Calculated properties

When MgZn4S5 (R3m) (at 16 GPa) is calculated with DFT (LDA), the average electron effective mass is 0.41 mₑ. When FeNi2Pd (P4/mmm, tetragonal) is calculated with DFT (LDA) (remark: doubtful), the Fermi-surface average of v_F is 2.741 10⁵ m/s. We ran rev-vdW-DF2 on AlB3Ga2N6 (R3, rhombohedral) (1.5 GPa) and found that its average electron effective mass is 0.46 mₑ. When cubic boron arsenide is calculated with DFT-PBE, the theoretical lowest direct bandgap is 3.266 eV. Experimentally, BAs (F-43m) has a smallest direct gap of 4.12 eV (298 K, ellipsometry). When ω-titanium is calculated with DFT-PBE, the V/N is 17.1 Å³/atom. Experiment gives Ti (P63/mmc) a volume of 17.66 Å³/atom (diffraction). We ran PET-OMAD-S (machine-learned potential) on trigonal barium disilicide (2 GPa) and found that its V/N is 23.7 Å³/atom. Experimentally, BaSi2 (P-3m1) at ambient pressure has a volume of 25.20 Å³/atom (diffraction). We ran DFT-PBEsol on GeO6SrTi2 (P4/mmm, tetragonal) (6 GPa) (remark: doubtful) and found that its hole effective mass (harmonic mean over directions) is 1.252 mₑ. We ran DFT-PBEsol on C2VW (Pmm2, orthorhombic) and found that its a-axis length is 2.759 Å, its unit-cell edge length b is 2.854 Å, its lattice parameter c is 4.932 Å, its D_calc is 11.07 g/cm3 and its average nearest-neighbour interatomic distance is 2.137 Å. We ran DFT-r2SCAN on TaVO5 (P21/m) (at 4.5 GPa) and found that its a-axis length is 3.869 Å, its unit-cell edge length b is 3.695 Å, its lattice parameter c is 12.32 Å, its D_calc is 5.880 g/cm3, its average nearest-neighbour interatomic distance is 1.797 Å and its d_min(V–first shell) is 1.600 Å. When Al2As7Ga6P (P3m1, trigonal) is calculated with DFT-PBE, the hole effective mass (harmonic mean over directions) is 0.153 mₑ. When AlInO4Zn (Imma, orthorhombic) is calculated with MACE-MPA-0 (machine-learned potential), the V/N is 11.5 Å³/atom. We ran r²SCAN+D3(BJ) on SSeZr (P3m1, trigonal) and found that its D_calc is 4.591 g/cm3, its average nearest-neighbour interatomic distance is 2.604 Å, its a-axis length is 3.729 Å, its lattice parameter c is 12.15 Å and its average of the 6 shortest interatomic distances from the Zr site is 2.626 Å. We ran LDA (VWN) on L12 CuNi3 (8 GPa) (remark: doubtful) and found that its average DOS within approximately ±0.2 eV of the Fermi level is 1.290 states/eV per atom and its spin polarization P close to the Fermi level is -37.27 %. We ran PET-MAD-S 1.6 (machine-learned potential) on Bi2NPSr4 (Amm2, orthorhombic) and found that its E_form is -0.86 eV per atom. We ran PET-OMat-S (machine-learned potential) on Co3Nb2Ni (P6_3/mmc, hexagonal) and found that its bulk modulus K is 195 GPa. When Cl4P4W6Y (P-1, triclinic) is calculated with PET-MAD-S 1.6 (machine-learned potential), the polycrystalline shear modulus in the Voigt-Reuss-Hill approximation is 31.94 GPa and the VRH Young's modulus is 80.97 GPa.